scandium aluminum nitride (ScAlN2) [No. 160], -0.5% strain applied along the [1-100] axis
functional: DFT-PBEsol
remark: doubtful
hole mass (harmonic mean over directions): 2.186 m_e

zincblende boron phosphide [No. 216], pressurized to 5 GPa
functional: DFT-PBEsol
volume: 11.2 Å³ per atom
expt.: BP (F-43m) at ambient pressure: volume 11.77 Å³/atom (diffraction)